Calculated properties

PtTe2 [P-3m1] / HSE06+D3(BJ) / calculated electronic band gap: 0.00 eV [lab value: PtTe2 (layered 1T, P-3m1): band gap 0.5 eV (monolayer, scanning tunneling spectroscopy)]
Sc6Bi2SbSe3 [C2/m] / hybrid DFT (HSE06) / calculated electronic band gap: 0.00 eV
C16H4Cl4N4 [P-1], +0.5% biaxial strain in the (001) plane / r2SCAN+D3(BJ) / calculated electronic band gap: 1.74 eV
Hf2VSn [P4/mmm] / PBEsol+SOC / calculated electronic band gap: 0.00 eV
ZrRuCoGa [F-43m] / HISS (remark: doubtful) / calculated electronic band gap: 0.60 eV
Co2FeAl [Fm-3m], (110)-plane biaxial strain: +2.4% / PBEsol+DMFT / calculated electronic band gap: 0.00 eV
rock-salt ScP / AM05 / calculated electronic band gap: 0.00 eV [lab value: band gap 1.1 eV (p to d gap)]
Fe3Al [Fm-3m], +0.75% uniaxial strain along [110] / DFT (r2SCAN) / calculated electronic band gap: 0.00 eV [lab value: unstrained Fe3Al (Fm-3m): band gap 0 eV (metallic, no gap)]
Nb3B4 [Immm], +3.6% [100] uniaxial strain / DFT (r2SCAN) / calculated electronic band gap: 0.00 eV [lab value: unstrained Nb3B4 (Immm): band gap 0 eV (metallic, no gap)]
Ba3ZnP2O [P4/mmm] / B1WC / calculated electronic band gap: 1.30 eV
SbBPAs [R3m] / HSEsol / calculated electronic band gap: 0.00 eV
Pt3In [I4/mmm], +1.6% [110] uniaxial strain / hybrid DFT (HSE06) / calculated electronic band gap: 0.00 eV [lab value: unstrained Pt3In (Cu3Au type, Pm-3m): band gap 0 eV (a metal, no gap)]
Lu3IrO6 [R-3], with the lattice vectors of Sc3IrO6 / hybrid DFT (HSE06) / calculated electronic band gap: 4.21 eV
Ca3YNP2 [Immm], -1.5% [001] uniaxial strain / DFT (r2SCAN) / calculated electronic band gap: 0.91 eV
Ca2HfNbSe6 [P4/mmm], with the lattice vectors of Sr2HfNbSe6 / DFT (r2SCAN) / calculated electronic band gap: 0.00 eV
SrCa3Cu4 [P3m1], -1% [1-100] uniaxial strain / hybrid DFT (HSE06) / calculated electronic band gap: 0.00 eV